First-principles data

NbHfF₆ (space group No. 225) by r²SCAN -> cell length a 8.281 Å, D_calc 4.508 g cm⁻³, mean nearest-neighbor separation 2.026 Å, minimum first-shell distance around F 2.011 Å, maximum distance from F to its first-shell neighbors 2.129 Å
Pb₄CdSe₅ (space group No. 139) by HSE06 -> cell length a 4.333 Å, c 30.24 Å, D_calc 7.815 g cm⁻³, mean nearest-neighbor separation 2.878 Å
AlY₃Te₆ (space group No. 148), at 1 GPa by HSE06 -> cell length a 7.388 Å, c 20.02 Å, D_calc 5.576 g cm⁻³, mean nearest-neighbor separation 2.876 Å, minimum first-shell distance around Te 2.803 Å, maximum distance from Te to its first-shell neighbors 3.072 Å
Mg2IrZnO6 (space group R3) by r²SCAN -> cell length a 5.131 Å, c 13.75 Å, D_calc 6.392 g cm⁻³, mean nearest-neighbor separation 1.964 Å
C₄H₉NO₂Se (space group No. 2), at 1.5 GPa by r2SCAN+D3(BJ) -> cell length a 5.086 Å, b lattice parameter 5.414 Å, c 11.12 Å, D_calc 2.135 g cm⁻³, mean nearest-neighbor separation 1.151 Å, minimum first-shell distance around C 1.086 Å
HgPbSSe (space group P2/m) by PBEsol -> cell length a 7.654 Å, b lattice parameter 4.463 Å, c 8.075 Å, conventional unit cell angle β 102.5 °, minimum first-shell distance around Se 2.412 Å, maximum distance from Se to its first-shell neighbors 2.412 Å
Zr2W2N3 (space group C2/m), +1.6% uniaxial strain along [100] by r²SCAN -> cell length a 10.97 Å, b lattice parameter 3.076 Å, c 5.468 Å, D_calc 11.27 g cm⁻³, mean nearest-neighbor separation 2.177 Å, minimum first-shell distance around W 2.125 Å
SrPb5Te6 (space group C2/m), +3% biaxial strain in the (001) plane by HSE06 -> cell length a 8.267 Å, b lattice parameter 14.32 Å, c 7.828 Å, D_calc 7.232 g cm⁻³, mean nearest-neighbor separation 3.275 Å, minimum first-shell distance around Sr 3.345 Å
Ta5NbMo6 (space group Immm) by r²SCAN -> cell length a 4.559 Å, b lattice parameter 6.441 Å, c 13.64 Å, D_calc 13.05 g cm⁻³, mean nearest-neighbor separation 2.783 Å, minimum first-shell distance around Mo 2.781 Å
AmO2 (space group Fm-3m) by PBEsol -> cell length a 5.328 Å, D_calc 12.08 g cm⁻³, mean nearest-neighbor separation 2.307 Å [expt.: a = 5.38 Å (fluorite, 298 K), density 11.68 g/cm³]
Pt₂Ca₃Sr₂ (space group No. 12) by r²SCAN -> cell length a 12.86 Å, b lattice parameter 4.212 Å, c 8.893 Å, D_calc 5.183 g cm⁻³, mean nearest-neighbor separation 3.016 Å, conventional unit cell angle β 114.2 °
CdZnK₆H₁₀ (space group No. 121), +1% biaxial strain in the (001) plane by r²SCAN -> cell length a 7.603 Å, c 11.34 Å, D_calc 2.141 g cm⁻³, mean nearest-neighbor separation 2.172 Å, minimum first-shell distance around H 1.652 Å, maximum distance from H to its first-shell neighbors 2.834 Å
NiCoScGe₂ (space group No. 119) by PBEsol -> cell length a 3.818 Å, c 9.957 Å, D_calc 7.042 g cm⁻³, mean nearest-neighbor separation 2.430 Å
Al₃Pd₄Hf (space group No. 166) by r²SCAN -> cell length a 4.413 Å, c 21.72 Å, D_calc 9.316 g cm⁻³, mean nearest-neighbor separation 2.636 Å, minimum first-shell distance around Hf 2.751 Å, maximum distance from Hf to its first-shell neighbors 2.768 Å
RbCaVI2Cl4 (space group C2), spins ferromagnetic by PBEsol -> cell length a 7.073 Å, b lattice parameter 11.52 Å, c 7.392 Å, D_calc 3.184 g cm⁻³, mean nearest-neighbor separation 2.588 Å, conventional unit cell angle β 97.67 °
Al₂Ag₂Co (space group No. 44) by r²SCAN -> cell length a 2.912 Å, b lattice parameter 3.473 Å, c 14.65 Å, D_calc 7.367 g cm⁻³, mean nearest-neighbor separation 2.507 Å
Mo₄Ta₂C₃ (space group No. 12), C2/m order with 50% unlike pairs by r²SCAN -> cell length a 10.86 Å, b lattice parameter 3.080 Å, c 7.131 Å, D_calc 11.13 g cm⁻³, mean nearest-neighbor separation 2.125 Å, conventional unit cell angle β 102.0 °
B₅PAs₃Sb (space group No. 160) by r²SCAN -> cell length a 3.421 Å, c 41.94 Å, D_calc 5.058 g cm⁻³, mean nearest-neighbor separation 2.054 Å, minimum first-shell distance around P 1.953 Å, maximum distance from P to its first-shell neighbors 2.069 Å
In₃Co₄Mn (space group No. 166) by PBEsol -> cell length a 4.256 Å, c 21.00 Å, D_calc 9.607 g cm⁻³, mean nearest-neighbor separation 2.550 Å, minimum first-shell distance around Mn 2.558 Å, maximum distance from Mn to its first-shell neighbors 2.601 Å
Mg6RhPt5 (space group Cmmm) by r²SCAN -> cell length a 4.324 Å, b lattice parameter 12.99 Å, c 6.504 Å, D_calc 11.13 g cm⁻³, mean nearest-neighbor separation 2.697 Å, minimum first-shell distance around Mg 2.690 Å
Cu₂SiSe₃ (space group No. 9), +1.5% biaxial strain in the (100) plane by r²SCAN -> cell length a 6.633 Å, b lattice parameter 11.91 Å, c 6.780 Å, D_calc 5.142 g cm⁻³, mean nearest-neighbor separation 2.334 Å, minimum first-shell distance around Se 2.261 Å [expt.: Cu2SiSe3 (Cc): a = 6.669, b = 11.797, c = 6.633 Å (single crystal, single-crystal X-ray diffraction, on the paper's own axes); unstrained Cu2SiSe3 (β, monoclinic, Cc): density 5.15 g/cm³]
NiPdCaSrAs₄ (space group No. 1), +1% uniaxial strain along [100] by r²SCAN -> cell length a 6.357 Å, b lattice parameter 6.266 Å, c 8.539 Å, D_calc 5.989 g cm⁻³, mean nearest-neighbor separation 2.611 Å, minimum first-shell distance around Ca 3.121 Å
PdGe₂ (space group No. 64), +4.5% uniaxial strain along [001] by r²SCAN -> cell length a 11.45 Å, b lattice parameter 5.916 Å, c 6.251 Å, D_calc 7.894 g cm⁻³, mean nearest-neighbor separation 2.598 Å, minimum first-shell distance around Ge 2.585 Å
TaNbCo3Cu (space group R3m) by r²SCAN (remark: doubtful: a missing or small moment may come from starting with too little spin, or none) -> cell length a 4.789 Å, c 11.44 Å, D_calc 11.28 g cm⁻³, mean nearest-neighbor separation 2.483 Å
Ba2Sc2O5 (space group P4/mmm) by HSE06 -> cell length a 4.139 Å, c 8.232 Å, D_calc 5.234 g cm⁻³, mean nearest-neighbor separation 2.219 Å
Bi₆Y₅La (space group No. 12) by r²SCAN -> cell length a 7.814 Å, b lattice parameter 13.53 Å, c 7.817 Å, D_calc 7.830 g cm⁻³, mean nearest-neighbor separation 3.158 Å, conventional unit cell angle β 109.5 °
Mg₆SeS₂Te₃ (space group No. 157), +0.5% biaxial strain in the (0001) plane by HSE06 -> cell length a 7.521 Å, c 6.993 Å, D_calc 3.256 g cm⁻³, mean nearest-neighbor separation 2.561 Å, minimum first-shell distance around Te 2.729 Å, maximum distance from Te to its first-shell neighbors 2.805 Å
chrysene (C₁₈H₁₂) by HSE06+D3 -> cell length a 22.54 Å, b lattice parameter 6.057 Å, c 8.396 Å, D_calc 1.331 g cm⁻³, mean nearest-neighbor separation 1.147 Å, conventional unit cell angle β 96.14 ° [expt.: b = 6.205 Å (synchrotron powder X-ray diffraction, on the paper's own axes)]
Co₃GeTe₄ (space group No. 121), spins ferromagnetic by r²SCAN -> cell length a 5.996 Å, c 11.94 Å, D_calc 5.878 g cm⁻³, mean nearest-neighbor separation 2.579 Å
Ni₂RuCdC (space group No. 123) by r²SCAN -> cell length a 3.888 Å, c 3.970 Å, D_calc 9.487 g cm⁻³, mean nearest-neighbor separation 2.113 Å, minimum first-shell distance around Cd 2.749 Å, maximum distance from Cd to its first-shell neighbors 2.778 Å
NiRh3Co4 (space group P4mm), -0.75% uniaxial strain along [110] by PBEsol -> cell length a 2.585 Å, c 13.94 Å, D_calc 10.75 g cm⁻³, mean nearest-neighbor separation 2.491 Å, minimum first-shell distance around Ni 2.560 Å, maximum distance from Ni to its first-shell neighbors 2.585 Å
TeS (space group No. 1) by PBEsol -> cell length a 4.040 Å, c 10.47 Å, D_calc 5.129 g cm⁻³, mean nearest-neighbor separation 2.384 Å, maximum distance from S to its first-shell neighbors 2.542 Å